Simulation summary

With r²SCAN, we obtain for monoclinic AlO4P (P2_1, No. 4) (+1.2% biaxial strain in the (001) plane) (remark: without LO-TO splitting) a top optical phonon of 1266 cm⁻¹.

With MACE-MPA-0 (machine-learned potential), we obtain for tetragonal ordered Ba0.5Ca0.5Sr2InO (I4/mmm, No. 139) (remark: without LO-TO splitting) a top optical phonon of 253 cm⁻¹.

Calculations on L12 CuPd3 with PBEsol+SOC (remark: without LO-TO splitting) yield a top optical phonon of 237 cm⁻¹.

Calculations on tetragonal ordered GaP0.2As0.8 (I-4m2, No. 119) (+0.8% biaxial strain in the (001) plane) with GGA-PBEsol (remark: without LO-TO splitting) yield a top optical phonon of 345 cm⁻¹.

With rVV10, we obtain for monoclinic BrC3N (P2_1/m, No. 11) (remark: doubtful: it relaxed to a cell whose proportions differ from the given one's by over 8%; without LO-TO splitting) a top optical phonon of 2229 cm⁻¹.

With MACE-MPA-0 (machine-learned potential), we obtain for orthorhombic AgCa (Cmcm, No. 63) (remark: without LO-TO splitting) a top optical phonon of 150 cm⁻¹.

With HSE12s, we obtain for A15 GaV3 (Pm-3n, No. 223) (remark: without LO-TO splitting) a top optical phonon of 274 cm⁻¹.

Calculations on orthorhombic Ag2CdS2Te2V (Fmm2, No. 42) with GGA-PBEsol (remark: without LO-TO splitting) yield a top optical phonon of 411 cm⁻¹.

With r²SCAN, we obtain for wurtzite ZnSe (P63mc) (-1.5% biaxial strain in the (10-10) plane) (remark: without LO-TO splitting) a top optical phonon of 224 cm⁻¹. In the lab, unstrained ZnSe (zinc blende, F-43m) shows a highest zone-centre phonon of 205 cm⁻¹ (powder, 300 K, Raman scattering).

Calculations on trigonal ordered In0.5Al1.5BP3 (P3m1, No. 156) with PET-OMat-S (machine-learned potential) (remark: without LO-TO splitting) yield a top optical phonon of 701 cm⁻¹.

Calculations on monoclinic As2CdIn (P2/m, No. 10) with PET-OMat-S (machine-learned potential) (remark: without LO-TO splitting) yield a top optical phonon of 226 cm⁻¹.

Calculations on SiGe (Amm2) (+3% shear strain between [100] and [001]) with PET-MAD-S 1.6 (machine-learned potential) (remark: without LO-TO splitting) yield a top optical phonon of 479 cm⁻¹. Experiment gives Si0.5Ge0.5 (diamond-type random alloy, Fd-3m) a highest zone-centre phonon of 490 cm⁻¹ (film, 300 K, Raman scattering).